Calculated properties

Compound  Space group  System  measured  Theory  Remark  Result
intermetallic Pd₂NiAg₃Sn₂  Pm  platinum on the palladium site (site 2 of 2), 1 in every 8 substituted  -  HSE03  -  DOS within ~0.4 eV of E_F 0.362 states/eV per atom
Si55PC8  Cm  -  -  MS1  -  DOS within ~0.4 eV of E_F 0.090 states/eV per atom
O₂Si  I4̄2d  platinum on the silicon site, 1 in every 16 substituted  -  revTPSS  doubtful: it includes the strain energy of another functional's geometry  substitution energy 11.12 eV
intermetallic SrPd  C2/m  -  -  GGA-PBEsol  -  V/N 32.6 Å³/atom
ClO₃PbV  Pnma  (001) facet, slab thickness = 7.1 Å  bulk ClO3PbV (Pnma): band gap 2.25 eV (powder, diffuse reflectance)  HSE  -  computed E_g (direct) 3.788 eV
Ge₂La₂OY₂  I4/mmm  boron on the oxygen site, 1 in every 5 substituted  -  r²SCAN  doubtful: the average over energy may be far from the value at the Fermi level itself, and can even change the other way  DOS within ~0.4 eV of E_F 0.642 states/eV per atom
fischesserite Ag₃AuSe₂  -  lead on the gold site, 1 in every 4 substituted  -  GGA-PBEsol  -  computed HOMO-LUMO gap 0.000 eV
Nb3TeI7  P3m1  sheet, 3 layers  -  LDA  doubtful  E_vac − E_VBM 4.44 eV
TiV3C2Ge2  P3m1  neutral V vacancy (site 3 of 3), 32-atom cell  -  HISS  -  DOS within ~0.4 eV of E_F 0.363 states/eV per atom
Rb3LuF6  C2/m  (010) surface, 13.1 Å film  -  r²SCAN  -  computed band gap E_g 5.45 eV
Ta2NbGa2  P4/mbm  (100) surface, 3.4 Å film  -  WC  -  computed band gap E_g 0.00 eV
palladium copper boride (Pd₅Cu₅B₂)  F4̄3m  carbon on the boron site, 1 in every 4 substituted  -  GGA-PBEsol  -  DOS within ~0.4 eV of E_F 0.319 states/eV per atom
Al₈Fe₃La₄Ni₄Ru  I4̄2m  -  -  SevenNet-l3i5 (machine-learned potential)  -  ΔH_f -0.45 eV per atom
Heusler AlCo₂Ti  Fm3̄m  tantalum on the cobalt site, 1 in every 16 substituted  -  r2SCAN+rVV10  doubtful  substitution energy 2.67 eV
mercury zinc selenide (HgZn₂Se₃)  Cc  -  -  PET-OMat-S (machine-learned potential)  without LO-TO splitting  highest optical phonon frequency at Γ 206 cm-1
α-GeTe  R3m  Cr substituting for Ge, 3.7% Cr  -  AM05  -  net spin magnetization integrated over the cell 4 Bohr magnetons; largest on-site spin moment 3.823 Bohr magnetons